rock-salt YbS (Fm-3m) by r²SCAN → E$_{f}$ -2.46 eV/atom [experiment: formation enthalpy = -97.9 kcal/mol (298 K)]
RbMg2HTe2 (P4/mmm) by r²SCAN+rVV10 → E$_{f}$ -0.91 eV/atom
Pb$_{2}$CuO$_{2}$Br$_{2}$ (#11) by r²SCAN+rVV10 → E$_{f}$ -0.99 eV/atom
KClO4 (I41/a) by r²SCAN → E$_{f}$ -0.72 eV/atom [experiment: KClO4 (Pnma): formation enthalpy = -432.8 kJ/mol, or -0.7476 eV/atom (298.15 K)]
Nb$_{3}$Ni$_{3}$SiB$_{2}$ (#189) by r²SCAN → E$_{f}$ -0.58 eV/atom
sodium lithium fluoride (Na$_{3}$Li$_{5}$F$_{8}$) (#22) by PBEsol → E$_{f}$ -2.82 eV/atom
barium iron zirconium oxide (Ba$_{2}$FeZrO$_{6}$) (#225) by r²SCAN+U → E$_{f}$ -2.90 eV/atom
ZrMnPt$_{2}$ intermetallic (#225) by r²SCAN → E$_{f}$ -0.89 eV/atom
sodium copper nitride (Na$_{2}$CuN) (#62) by HSE06 → E$_{f}$ 0.06 eV/atom
cesium trichlorocuprate(II) (#178) by r²SCAN → E$_{f}$ -1.41 eV/atom
Li$_{2}$CuSiO$_{4}$ (#121) by PBE → E$_{f}$ -1.98 eV/atom
lanthanum copper cobalt oxide (La$_{2}$CuCoO$_{6}$) (#148) by r²SCAN+rVV10 → E$_{f}$ -2.49 eV/atom
TlTe (R3m) by vdW-DF-cx → E$_{f}$ 0.00 eV/atom [experiment: TlTe (I4/mcm): formation enthalpy = -0.233 eV per atom (at 298 K, by electromotive force measurements)]
Hf$_{3}$Co$_{4}$Sn intermetallic (#123) by r²SCAN → E$_{f}$ -0.37 eV/atom
GdPt$_{2}$B$_{2}$C (#139) by r²SCAN → E$_{f}$ -0.69 eV/atom
silver bismuth disulfide (#166) by HSE06 → E$_{f}$ -0.26 eV/atom [experiment: AgBiS2 (phase not stated): formation enthalpy = -118.6 kJ/mol (298 K, EMF)]
vanadium tungsten gallium carbide (V$_{4}$WGaC$_{4}$) (#187) by r²SCAN → E$_{f}$ -0.52 eV/atom
GeV$_{4}$O$_{10}$ (#136) by r²SCAN → E$_{f}$ -2.45 eV/atom
PbFe2O4 (P6322) by r²SCAN+U → E$_{f}$ -1.45 eV/atom
LiZrNF$_{2}$ (#156) by rev-vdW-DF2 → E$_{f}$ -2.63 eV/atom
Co$_{2}$Cu intermetallic (#164) by r²SCAN → E$_{f}$ 0.05 eV/atom
beryllium boride (Be$_{2}$B$_{3}$) (#166) by PBE → E$_{f}$ -0.02 eV/atom
Ca$_{2}$Ag(PO$_{4}$)$_{2}$ (#2) by r²SCAN → E$_{f}$ -2.55 eV/atom
CaAg2 (P6/mmm) by r²SCAN → E$_{f}$ -0.25 eV/atom [experiment: CaAg2 (KHg2 type, Imma): formation enthalpy = -72.31 kJ/mol (solution calorimetry)]